compound	symmetry	case	experiment	theory	volume [Å³ per atom]
Li<sub>2</sub>CaSiO<sub>4</sub> (lithium calcium orthosilicate)	I-42m	-	volume = 10.33 Å³/atom (diffraction)	r2SCAN+rVV10	10
Au<sub>2</sub>SnSeS<sub>2</sub>	Cmc2<sub>1</sub>	-	-	r2SCAN+rVV10	26
Mg4VO5	R-3m	-	-	r2SCAN+U	9
ZnInAlS<sub>4</sub>	P3m1	spin-restricted	-	r2SCAN meta-GGA	21